thallous chloride (TlCl) in Pm-3m by DFT (PBEsol) -> lattice constant a 3.767 Å, D_calc 7.449 g/cm3, ⟨dNN⟩ 3.262 Å, minimum nearest-neighbour distance for Tl 3.262 Å; vs experiment: a = 3.83 Å (CsCl type, 298 K), density = 7 g/cm³ (288 to 298 K)
C4LaMn4 in P4_2/n by DFT (PBE) -> lattice constant a 7.107 Å, unit-cell edge length c 3.633 Å
Ba2Cr5O15Sr3 in P4mm by PBE+U -> lattice constant a 3.902 Å, unit-cell edge length c 19.88 Å
Al2NiPt in P4/mmm by DFT (PBEsol) -> lattice constant a 2.971 Å, unit-cell edge length c 5.907 Å, D_calc 9.803 g/cm3, ⟨dNN⟩ 2.537 Å, shortest Ni nearest-neighbour distance 2.504 Å, maximum distance from Ni to its first-shell neighbors 2.504 Å
NbO4Ti in P-4m2, at 8 GPa by DFT (PBE) -> lattice constant a 3.448 Å, unit-cell edge length c 5.065 Å, D_calc 5.645 g/cm3, ⟨dNN⟩ 1.963 Å, mean Ti-site bond distance (CN = 4) 1.964 Å
BaO6SrZr2 in Imm2, -2% biaxial strain in the (010) plane by DFT (PBEsol) -> lattice constant a 5.743 Å, cell length b 8.343 Å, unit-cell edge length c 5.757 Å, D_calc 6.061 g/cm3, ⟨dNN⟩ 2.164 Å, shortest Ba nearest-neighbour distance 2.609 Å
Cl4HgZn, two-dimensional crystal, +3% uniaxial strain in its plane, at right angles to a shortest lattice vector by DFT (PBE) -> lattice constant a 3.730 Å, cell length b 6.748 Å, ⟨dNN⟩ 2.549 Å, thickness between the outermost atoms 2.869 Å, shortest Zn nearest-neighbour distance 2.516 Å, maximum distance from Zn to its first-shell neighbors 2.530 Å
In7Te10 in R32 by DFT (PBEsol) -> lattice constant a 14.86 Å, unit-cell edge length c 18.88 Å, D_calc 5.741 g/cm3, ⟨dNN⟩ 2.780 Å, shortest In nearest-neighbour distance 2.742 Å, maximum distance from In to its first-shell neighbors 2.864 Å; vs experiment: a = 14.873, c = 18.91 Å (diffraction)
CeLaO3 in P3m1, +2.4% biaxial strain in the (0001) plane by DFT (PBEsol) -> lattice constant a 3.944 Å, unit-cell edge length c 5.821 Å, D_calc 6.925 g/cm3, ⟨dNN⟩ 2.387 Å, shortest La nearest-neighbour distance 2.378 Å, maximum distance from La to its first-shell neighbors 2.676 Å
Al2GaInN4 in I-4 by DFT (PBEsol) -> lattice constant a 4.564 Å, unit-cell edge length c 9.056 Å, D_calc 5.186 g/cm3, ⟨dNN⟩ 1.934 Å, shortest In nearest-neighbour distance 2.132 Å, maximum distance from In to its first-shell neighbors 2.132 Å
Pb4PtRh in Cmme, +1% uniaxial strain along [100] by DFT (PBE) -> lattice constant a 5.958 Å, cell length b 9.784 Å, unit-cell edge length c 9.792 Å, D_calc 13.11 g/cm3, ⟨dNN⟩ 2.956 Å, shortest Pt nearest-neighbour distance 2.979 Å
GaInSb2 in P3m1 by DFT (PBEsol) -> lattice constant a 4.456 Å, unit-cell edge length c 14.70 Å, D_calc 5.625 g/cm3, ⟨dNN⟩ 2.713 Å, shortest Ga nearest-neighbour distance 2.662 Å, maximum distance from Ga to its first-shell neighbors 2.700 Å
GeMnPd in P-62m, spins alternating (0001) planes by DFT (PBE) -> lattice constant a 6.648 Å, unit-cell edge length c 3.616 Å, D_calc 8.423 g/cm3, ⟨dNN⟩ 2.567 Å; vs experiment: GeMnPd (P-62m): a = 6.639, c = 3.577 Å (diffraction)
Ge2Si7Sn in R3m, +0.75% biaxial strain in the (0001) plane by DFT (PBE) -> lattice constant a 4.015 Å, unit-cell edge length c 48.74 Å, D_calc 3.372 g/cm3, ⟨dNN⟩ 2.401 Å, shortest Ge nearest-neighbour distance 2.431 Å, maximum distance from Ge to its first-shell neighbors 2.672 Å
Al2CuIrSc4 in R-3m, +1% biaxial strain in the (0001) plane by DFT (PBE) -> lattice constant a 4.736 Å, unit-cell edge length c 22.84 Å, D_calc 5.495 g/cm3, ⟨dNN⟩ 2.847 Å, shortest Sc nearest-neighbour distance 2.822 Å, maximum distance from Sc to its first-shell neighbors 2.907 Å
CoCrFeO6Sc in R3 by DFT (PBEsol) -> lattice constant a 5.030 Å, unit-cell edge length c 13.29 Å, D_calc 5.266 g/cm3, ⟨dNN⟩ 1.938 Å, shortest Fe nearest-neighbour distance 1.957 Å, maximum distance from Fe to its first-shell neighbors 2.112 Å
lanthanum copper oxysulfide (LaCuOS) in P4/nmm, +1% biaxial strain in the (110) plane by DFT (PBE) -> lattice constant a 4.000 Å, unit-cell edge length c 8.640 Å, D_calc 6.019 g/cm3, ⟨dNN⟩ 2.399 Å, shortest Cu nearest-neighbour distance 2.429 Å, maximum distance from Cu to its first-shell neighbors 2.429 Å; vs experiment: unstrained LaCuOS (P4/nmm): a = 3.996, c = 8.517 Å (diffraction); unstrained LaCuOS (P4/nmm): density = 6.14 g/cm³ (measured density)
Mn3Co3Ni2N2 in P-4m2 by DFT (PBEsol) -> lattice constant a 3.676 Å, unit-cell edge length c 7.432 Å, D_calc 8.051 g/cm3, ⟨dNN⟩ 1.988 Å
orthorhombic tridymite (silicon(IV) oxide) in C222_1 by DFT (PBEsol) -> lattice constant a 4.990 Å, cell length b 8.840 Å, unit-cell edge length c 8.322 Å, D_calc 2.174 g/cm3, ⟨dNN⟩ 1.614 Å, minimum nearest-neighbour distance for Si 1.609 Å; vs experiment: a = 5.034, b = 8.755, c = 8.212 Å (diffraction, on the paper's own axes), density = 2.26 g/cm³ (α-tridymite, natural mineral)
Ni2SSc2Sn in R3m, +2% biaxial strain in the (0001) plane by DFT (PBEsol) -> lattice constant a 4.244 Å, unit-cell edge length c 19.95 Å, D_calc 5.732 g/cm3, ⟨dNN⟩ 2.438 Å, shortest S nearest-neighbour distance 2.316 Å, maximum distance from S to its first-shell neighbors 2.987 Å
Bi2ClO4Y in P4/mmm by DFT (PBEsol) -> lattice constant a 3.844 Å, unit-cell edge length c 8.836 Å, D_calc 7.710 g/cm3, ⟨dNN⟩ 2.380 Å; vs experiment: a = 3.849, c = 8.885 Å (diffraction)
B2C6Co6Nb7 in P6/m by DFT (PBE) -> lattice constant a 9.525 Å, unit-cell edge length c 3.038 Å
Sn4Ge5C in R3m by DFT (PBEsol) -> lattice constant a 4.138 Å, unit-cell edge length c 51.22 Å, D_calc 5.574 g/cm3, ⟨dNN⟩ 2.422 Å
Pt2ZnCoO4 in P2/m, -1% biaxial strain in the (100) plane by DFT (PBEsol) -> lattice constant a 5.053 Å, cell length b 2.798 Å, unit-cell edge length c 6.175 Å, D_calc 11.40 g/cm3, ⟨dNN⟩ 1.910 Å, shortest Co nearest-neighbour distance 1.864 Å
La2O6PtSi in P4/mmm by DFT (PBE) -> lattice constant a 3.860 Å, unit-cell edge length c 8.488 Å, D_calc 7.837 g/cm3, ⟨dNN⟩ 2.021 Å
HfSi8Ti2Zr in Amm2 by DFT (r2SCAN) -> lattice constant a 7.217 Å, cell length b 3.599 Å, unit-cell edge length c 14.17 Å, D_calc 5.326 g/cm3, ⟨dNN⟩ 2.525 Å, shortest Ti nearest-neighbour distance 2.607 Å
SrMgVO4 in I4mm, at 15 GPa by DFT (PBE) -> lattice constant a 3.657 Å, unit-cell edge length c 11.68 Å, D_calc 4.826 g/cm3, ⟨dNN⟩ 1.932 Å, shortest O nearest-neighbour distance 1.828 Å, maximum distance from O to its first-shell neighbors 1.991 Å
LaO6RuSr2 in R-3 by DFT (PBE) -> lattice constant a 6.063 Å, unit-cell edge length c 14.21 Å, D_calc 5.627 g/cm3, ⟨dNN⟩ 2.132 Å
HfNi2Si3Ti2 in Pm, +2% biaxial strain in the (001) plane by DFT (PBEsol) -> lattice constant a 4.703 Å, cell length b 3.751 Å, unit-cell edge length c 6.514 Å, D_calc 6.931 g/cm3, ⟨dNN⟩ 2.374 Å, shortest Si nearest-neighbour distance 2.267 Å
CoO4RbSi in Pnma by PBE+U -> lattice constant a 8.664 Å, cell length b 5.766 Å, unit-cell edge length c 9.243 Å
Mo2Se8TaW in P-6m2, -0.8% biaxial strain in the (0001) plane by PBE+D3(BJ) -> lattice constant a 3.291 Å, unit-cell edge length c 25.46 Å, D_calc 8.265 g/cm3, ⟨dNN⟩ 2.542 Å, shortest Mo nearest-neighbour distance 2.529 Å, maximum distance from Mo to its first-shell neighbors 2.530 Å
Ni2RuSi6 in P-3m1 by DFT (PBE) -> lattice constant a 3.883 Å, unit-cell edge length c 9.637 Å, D_calc 5.106 g/cm3, ⟨dNN⟩ 2.370 Å, shortest Si nearest-neighbour distance 2.339 Å, maximum distance from Si to its first-shell neighbors 2.886 Å